Computed values

DFT (PBEsol) gives Hg2 Se1 Te1 in R3m a lowest optical phonon at the zone centre (negative if imaginary) of 19.80 cm⁻¹.

RPBE predicts that Mg2 S1 Te1 in R3m has a shear modulus (Hill average) of 15.12 GPa, a Young's modulus (Hill average) of 39.89 GPa, an elastic constant C11 of 61.02 GPa, an elastic constant C12 of 25.63 GPa and an elastic constant C13 of 22.85 GPa.

DFT (PBE) gives bcc iron in Im-3m (under biaxial strain of +1% in the (001) plane) a density of states within about 0.2 eV of the Fermi level of 0.972 states/eV per atom, a mean Fermi velocity of 3.810 10⁵ m/s, a spin polarisation near the Fermi level of 42.11 %, a largest spin moment on one atom of 2.295 μB, an energy relative to the unstrained cell of 2.051 meV/atom and a mean in-plane stress, positive in tension of 2.552 GPa. In experiments on unstrained Fe (Im-3m), the ordered moment is 2.18 μB (for Fe, spin moment, 3d plus 4s, neutron diffraction).

TPSS predicts that Bi1 Cd2 in Fd-3m has a density of states within about 0.2 eV of the Fermi level of 0.469 states/eV per atom.

MACE-MPA-0 (machine-learned potential) predicts that Sn2GeSi5 in Cm (remark: without LO-TO splitting) has a highest zone-center phonon of 391 cm-1.

PET-OMat-S (machine-learned potential) gives Co7 Mo3 W3 in R3m a lowest optical phonon at the zone centre (negative if imaginary) of 81.30 cm⁻¹.

GFN1-xTB (tight binding) predicts that wurtzite AlAs in P63mc has a bulk modulus of 67 GPa. In the lab, AlAs (zincblende, F-43m) shows a bulk modulus of 77 GPa.

DFT (PBE) gives Al1 Ga1 Se8 V2 in C2 (under biaxial strain of +1.5% in the (001) plane) (remark: doubtful: it includes the strain energy of another functional's geometry) an energy relative to the unstrained cell of -5.598 meV/atom.

DFT (PBE) predicts that Al2 O6 Sr1 Zr1 in R32 has a calculated smallest direct gap of 3.548 eV.

SevenNet-l3i5 (machine-learned potential) predicts that C1 N1 Ti4 in I-4m2 has a formation energy of -1.0 eV/atom.

DFT (PBEsol) gives IrO2 in Pa-3 a lattice constant a of 4.863 Å, a density of 12.95 g/cm³, a mean distance to the nearest neighbour of 1.990 Å, a shortest distance from Ir to its first shell of neighbours of 1.990 Å and a longest distance from Ir to its first shell of neighbours of 1.990 Å. As measured, IrO2 (P42/mnm) has a density of 11.7 g/cm³.

PBE+D4 predicts that Al4PAs2Sb in Pmm2 (+2.4% uniaxial strain along [100], other dimensions held) has an energy relative to the unstrained cell of 5.384 meV/atom and a uniaxial stress, positive in tension of 2.973 GPa.

HSE06@PBE predicts that orthorhombic SiSe2 in Ibam (-1.5% biaxial strain in the (001) plane) has a calculated band gap of 2.5 eV. In experiments on unstrained SiSe2 (phase not stated), the band gap is 2.4 eV.

RPBE gives rock-salt vanadium nitride in Fm-3m a volume of 9 Å³/atom. As measured, VN (Fm-3m) has a volume of 8.79 Å³/atom (diffraction).

LAK gives Li1 Nb1 S3 in C2/m a hole mass (harmonic mean over directions) of 0.407 m_e.

DFT (PBE) predicts that F6 Pt1 Zn1 in R-3 has a static dielectric constant of 6.